Computed values

GGA-PBE gives zinc-blende CdSe (F-43m) (+2% biaxial strain in the (001) plane, other dimensions held) an average electron effective mass of 0.04 m_e. Measurements on CdSe (F-43m) find an electron mass of 0.119 m_e (film, doped, 10.5 nm, 4.2 K, cyclotron resonance). AM05 gives nordenskiöldine (CaB2SnO6) an average electron effective mass of 0.75 m_e. GGA-PBE gives NaLiNb2O6 (R3, no. 146) (+1.6% biaxial strain in the (11-20) plane, other dimensions held) an average electron effective mass of 1.24 m_e. LDA gives Ge2SiN4 (Cc) (-3% uniaxial strain along [010]) an average electron effective mass of 0.34 m_e. LDA gives Mg2GeSiN4 (Pc) an average electron effective mass of 0.30 m_e. GGA-PBE gives PbHfO3 (I4/m) an average electron effective mass of 0.40 m_e. r²SCAN gives a freestanding sheet of HfSe2 an average electron effective mass of 0.37 m_e. PBE+D3 gives InB2P3 (R3, no. 146) (+1% biaxial strain in the (11-20) plane) an average electron effective mass of 0.38 m_e. GGA-PBEsol predicts that LiLuO2 (R-3m, no. 166) has an average electron effective mass of 0.77 m_e. GGA-PBE gives HfZr2GeO8 (P-4m2, no. 115) an average electron effective mass of 0.35 m_e. GGA-PBE predicts that CsPbBrCl2 perovskite (P4/mmm, no. 123) (+2.25% uniaxial strain along [001]) has an average electron effective mass of 0.24 m_e. r²SCAN+D3(BJ) predicts that NaBiS2 (R-3m) (-0.8% biaxial strain in the (0001) plane) has an average electron effective mass of 0.27 m_e.